Within WC, titanium monosilicide (space group Cmmm) (ε = +2% along [010], all other strain components zero) is found to have a N(E) within ~0.2 eV of E_F of 0.621 states/eV per atom. Within PET-OMAD-S (machine-learned potential), β-lithium aluminide (ε = +3% along [001], all other strain components zero) is found to have a lowest optical-branch frequency at the BZ center (negative for an imaginary mode) of 247.4 cm-1. ScPb₂NbO₆ (space group Pmm2) was studied in DFT-r2SCAN, where its lattice constant a equals 4.018 angstrom, its lattice constant b equals 8.089 angstrom, its unit cell dimension c equals 4.284 angstrom, its volumetric mass density equals 7.731 g/cm³, its average nearest-neighbor distance ⟨d_NN⟩ equals 2.040 angstrom and its distance from oxygen to the closest atom in its first coordination shell equals 1.814 angstrom. AgBiV₄O₁₂ (space group P-1) (uniaxial strain ε = -1.5% along [010]) was studied in PET-OMAD-S (machine-learned potential), where its average volume per atom equals 14.8 Å³ per atom. Within DFT-r2SCAN, double perovskite Sr2NiTeO6 (space group C2/m) (on the lattice of Sr2ZnTeO6) is found to have a theoretical energy gap of 1.70 eV. As measured, unstrained Sr2NiTeO6 (C2/m) has a band gap of 3.71 eV (powder, 298 K, diffuse reflectance). Within rev-vdW-DF2, ordered MnSe₀.₂₅Te₀.₇₅ (space group P4mm) ((001) biaxial strain, ε = +1%) is found to have a lattice constant a of 4.104 angstrom, a unit cell dimension c of 11.95 angstrom, a volumetric mass density of 5.625 g/cm³, an average nearest-neighbor distance ⟨d_NN⟩ of 2.592 angstrom, a distance from tellurium to the closest atom in its first coordination shell of 2.657 angstrom and a distance from Te to its farthest first-shell neighbor of 2.662 angstrom. Ga4P2AsSb (space group Pmm2) (+2% biaxial strain in the (100) plane, other dimensions held) was studied in DFT-PBE, where its average nearest-neighbor distance ⟨d_NN⟩ equals 2.486 angstrom, its distance from phosphorus to the closest atom in its first coordination shell equals 2.451 angstrom and its distance from P to its farthest first-shell neighbor equals 2.477 angstrom. Within DFT-r2SCAN, SrAg2BiP (space group I4mm) is found to have an average volume per atom of 24.3 Å³ per atom. Li₃Fe₃PdO₈ (space group R-3m) ((0001) biaxial strain, ε = -0.8%) was studied in MACE-MPA-0 (machine-learned potential), where its E_strained − E_unstrained equals 1.255 meV/atom and its average of the two in-plane principal stresses (tension taken as positive) equals -2.403 GPa. Within PBE+D3(BJ), ordered W₀.₅Mo₀.₅S₂ (space group P-6m2) ((0001) biaxial strain, ε_∥ = +2.4%, ε_⊥ = 0) is found to have a lowest optical-branch frequency at the BZ center (negative for an imaginary mode) of 29.43 cm-1. wurtzite indium(III) arsenide was studied in CHGNet 0.3.0 (machine-learned potential), where its average volume per atom equals 29.7 Å³ per atom. In experiments on InAs (F-43m), the volume is 27.79 Å³/atom (diffraction). Within rev-vdW-DF2, PbSnSbH (space group Amm2) is found to have an average volume per atom of 23.3 Å³ per atom. Within DFT (LDA), PbZn₂N₂ (space group P2/m) is found to have a N(E) within ~0.2 eV of E_F of 0.216 states/eV per atom. In2SeS (space group P-6m2) (-0.8% biaxial strain in the (0001) plane) was studied in SevenNet-l3i5+D3(BJ) (machine-learned potential), where its average volume per atom equals 27.8 Å³ per atom. TiSiS₂ (space group Pmm2) was studied in rev-vdW-DF2, where its average volume per atom equals 17.5 Å³ per atom. Within DFT-PBEsol, a sheet of MnI2 (remark: not the ground state) is found to have a lowest optical-branch frequency at the BZ center (negative for an imaginary mode) of 61.33 cm-1. Within rev-vdW-DF2, ZrTa₂C₃ (space group P-3m1) is found to have a N(E) within ~0.2 eV of E_F of 0.290 states/eV per atom. ordered W₀.₅Mo₀.₅STe (space group P-6m2) ((10-10) biaxial strain, ε = +0.8%) was studied in rev-vdW-DF2, where its E_strained − E_unstrained equals 0.785 meV/atom and its average of the two in-plane principal stresses (tension taken as positive) equals 0.791 GPa. Within SevenNet-0 (machine-learned potential), GaIn₅N₆ (space group P3m1) is found to have an average volume per atom of 15.4 Å³ per atom. Within DFT-PBEsol, molybdenum mononitride (space group P6₃/mmc) (remark: doubtful: it includes the strain energy of another functional's geometry) is found to have an enthalpy of formation of -0.62 eV per atom. In the lab, MoN (phase not stated) shows a formation enthalpy of -70 kJ/mol. Within DFT-PBEsol, ZrVN₂ (space group P4/mmm) (uniaxial strain ε = +0.75% along [110]) is found to have an average volume per atom of 10.4 Å³ per atom. Within DFT-r2SCAN, Sn4GeSi3 (space group Pmm2) (-2.4% biaxial strain in the (010) plane) is found to have an average volume per atom of 26.5 Å³ per atom. Within DFT-PBEsol, MoAl2 (space group Fm-3m) is found to have a volumetric mass density of 4.550 g/cm³, an average nearest-neighbor distance ⟨d_NN⟩ of 2.609 angstrom, a lattice constant a of 6.026 angstrom and an average Mo-site bond length (8 nearest neighbors) of 2.609 angstrom. Within DFT (LDA), SrPbF4 (space group P4/nmm) (remark: doubtful: it includes the strain energy of another functional's geometry) is found to have an enthalpy of formation of -3.22 eV per atom. Within PET-OMAD-S (machine-learned potential), diindium tritelluride (space group Imm2) is found to have an average volume per atom of 34.7 Å³ per atom. Experiment gives In2Te3 (F-43m) a volume of 35.18 Å³/atom (diffraction). HfVMn (space group Imma) (-1% uniaxial strain along [001]) was studied in DFT-PBE, where its N(E) within ~0.2 eV of E_F equals 0.678 states/eV per atom, its E_strained − E_unstrained equals 0.756 meV/atom and its σ (uniaxial, tension positive) equals -1.550 GPa. Within PBE+D3(BJ), wurtzite boron nitride ((0001) biaxial strain, ε = +2%) is found to have an E_strained − E_unstrained of 14.94 meV/atom and an average of the two in-plane principal stresses (tension taken as positive) of 19.45 GPa. L12 Ni₃Mn (space group Pm-3m) was studied in PW91, where its average volume per atom equals 11.3 Å³ per atom. In experiments on it, the volume is 11.60 Å³/atom (diffraction). Within RPBE, a sheet of MgPbO2 (-3% biaxial strain in its plane) (remark: doubtful) is found to have an EA of 1.33 eV. Within DFT-PBE, Ba₂GaNbO₆ (space group Pmm2) (remark: doubtful) is found to have an effective mass of electrons of 0.71 m₀. HfZrSe4 (space group C2/m) was studied in PBE+D3(BJ), where its average volume per atom equals 24.3 Å³ per atom. lithium nitridoferrate(III) (space group Ibam) (uniaxial strain ε = +1.2% along [010]) was studied in DFT-PBEsol, where its lattice constant a equals 4.749 angstrom, its lattice constant b equals 9.512 angstrom, its unit cell dimension c equals 4.608 angstrom, its volumetric mass density equals 3.340 g/cm³, its average nearest-neighbor distance ⟨d_NN⟩ equals 1.979 angstrom and its distance from nitrogen to the closest atom in its first coordination shell equals 1.891 angstrom. Experimentally, Li3FeN2 (Ibam) has a = 4.872, b = 9.677, c = 4.792 Å (powder, X-ray diffraction, on the paper's own axes).